Experiment gives MnBi (P63/mmc) an ordered moment of 4.18 μB (for Mn, 10 K, neutron powder diffraction) and a saturation magnetisation of 0.855 T (extrapolated to 0 K). r2SCAN predicts that low-temperature phase MnBi in P63/mmc, hexagonal has a maximum magnetic moment on an individual atom of 4.13 Bohr magnetons, a saturation magnetization of 0.95 T, a Fermi-level spin polarization magnitude of 24 % and an E(lowest non-FM order) − E(FM) of 98 meV per magnetic atom. r2SCAN predicts that the (101) surface plane of Rb3AuO in Pnma, orthorhombic has an IP of 2.10 eV. r2SCAN+rVV10 predicts that CuIn2GeO6 in P21/c, monoclinic has a theoretical bandgap of 1.76 eV. As measured, MgSiO3 (Pnma) has a volume of 8.12 Å³/atom (diffraction). r2SCAN gives bridgmanite (MgSiO3) in Pnma, orthorhombic an atomic volume of 8.1 Å³/atom. r2SCAN+U gives Ca2W2O7 in I41/a, tetragonal a magnetization M of 0.18 μ_B/atom. r2SCAN predicts that ZrTiWMn3 in P63mc, hexagonal has an incompressibility of 121 GPa. r2SCAN+rVV10 predicts that PdIn2Se4 in R-3m, rhombohedral has a magnetization M of 0.00 μ_B/atom. r2SCAN predicts that Fe3CoAl4 in P1, triclinic has a modulus of elasticity in shear of 55 GPa and an elastic modulus (E) of 146 GPa. r2SCAN gives Nb2O3 in P4/m, tetragonal an incompressibility of 227 GPa. r2SCAN gives Ni3GaAl3 in Ia-3d, cubic a ρ of 5.98 g/cc, an energy relative to the most stable decomposition products of 16 meV atom⁻¹, an atomization energy per atom of 4.53 eV per atom and a density of states at the Fermi energy of 0.33 per eV per atom. r2SCAN+rVV10 predicts that NbNF2 in P21/c, monoclinic has an energy per unit area required to peel a layer from the bulk of 17.3 meV/Å^2. r2SCAN with independent particles and HSE06's gap, where absorption reaches 1 per μm gives Na8CeZr3O12 in C2, monoclinic (gap: HSE06, wavelength: 589, thickness: 500) (remark: 0.33 eV above the gap) a photon energy at which the absorption coefficient reaches 1 μm⁻¹ of 5.07 eV. r2SCAN gives the (041) surface of Li2Pt5Al in Pbam a vacuum work function of 4.80 eV. r2SCAN+rVV10 gives antiperovskite Ca3BiN a ΔH_f of -1.25 eV per atom. r2SCAN predicts that ScTi15N16S8 in P3m1, trigonal has an atomic volume of 12.2 Å³/atom. r2SCAN+rVV10 predicts that Sn2AsBr in R-3m, rhombohedral (spin-unpolarized) has a ΔH_f of -0.31 eV per atom.